Computed values

compound  space group  system  theory  atomic volume [Å³/atom]  experimental value
PbZrO3  Pm-3m  at 5 GPa  PET-MAD-S 1.6 (machine-learned potential)  14.0  PbZrO3 (Pbam) at ambient pressure: volume 14.25 Å³/atom (300 K, diffraction)
K2CaCo2F8  R-3m  -  PBE+U  17.2  -
Mo2S3  P2_1/m  -2.4% (100) biaxial strain  PET-OMat-S (machine-learned potential)  16.1  unstrained Mo2S3 (P21/m): volume 16.48 Å³/atom (diffraction)
Fe3Co2Mn  P-3m1  +2% (10-10) biaxial strain  PET-OMat-S (machine-learned potential)  11.5  -
Mo3VS2Te6  Pmm2  -3% biaxial strain in the (010) plane  LDA  22.0  -
cubic perovskite KTaO3  -  -  RPBE  13.3  volume 12.69 Å³/atom (298 K, diffraction)
Na2CoGeO4  Pmn21  +2% biaxial strain in the (100) plane  PBEsol  13.6  unstrained Na2CoGeO4 (Pc): volume 13.38 Å³/atom (diffraction)
Ta2W2S5Se3  Cm  +4.5% (100) biaxial strain  PBE+D3(BJ)  20.6  -
HfPt5  F-43m  -  PBE  16.9  -
Al2CoCu  P4/mmm  -  LDA  11.6  -
WMo2N3  Cmc2_1  -0.75% (001) biaxial strain  r2SCAN  9.9  -
AlBNAs  R3m  at 2 GPa  rev-vdW-DF2  12.6  -
FeTlOF3  P21  -  PBE+U  14.8  -
LaInO2Se  P2/m  at 10 GPa  PBEsol  17.6  -
SnReSe4  P2/m  at 0.5 GPa  rev-vdW-DF2  22.7  -
IrIn6Ge2O8  Fm-3m  -  PBE  15.8  -